Computed values

As measured, unstrained Li2O (Fm-3m) has an electronic permittivity of 2.68 (infrared reflectivity) and a refractive index of 1.644 (at 589 nm, handbook value).
Q: What does r2SCAN+D3(BJ)-ATM give for antifluorite Li2O ((110) plane strained biaxially by +0.8%)?
A: The lowest zone-center optical phonon frequency (negative if imaginary) is 454.0 cm⁻¹, the average ε_∞ is 2.735 and the directionally averaged long-wavelength refractive index is 1.654.